Calculated properties

## BaZnO2 in P3121
r²SCAN+rVV10 results
cell volume per atom: 16.6 Å³ per atom
expt.: volume 17.00 Å³/atom (diffraction)

## CaHgSn2P4 in I-4, (100) surface
r²SCAN+rVV10 results
ionization potential (IP): 4.96 eV

## AlFe₂Tb in P3̄m1
DFT (r2SCAN) results
remark: 4f levels left out
calculated E_g: 0.00 eV

## OPTbZn in P4/nmm
PBEsol, with the gap widened to HSE06's results
remark: 4f levels left out
high-frequency dielectric constant with the band gap corrected to the HSE06 value: 8.2
ε_static (E_g widened to the HSE06 value): 29.9